GGA-PBE gives rhombohedral GaAlO3 (R3m, rhombohedral) (+1.6% biaxial strain parallel to (11-20), zero out-of-plane strain) an electron effective mass of 0.27 m_e.

r2SCAN meta-GGA predicts that Y3GaN4 (R-3m) has an average volume per atom of 13.3 Å^3/atom.

MACE-MPA-0 (machine-learned potential) predicts that tetragonal BaSnHf2O6 (P4/mmm, tetragonal) has a compression modulus of 167 GPa.

DFT-LDA predicts that PbO (Pmn21) (remark: doubtful) has an average volume per atom of 17.6 Å^3/atom. When PbO (P4/nmm) is measured, the volume is 19.88 Å³/atom (300 K, diffraction).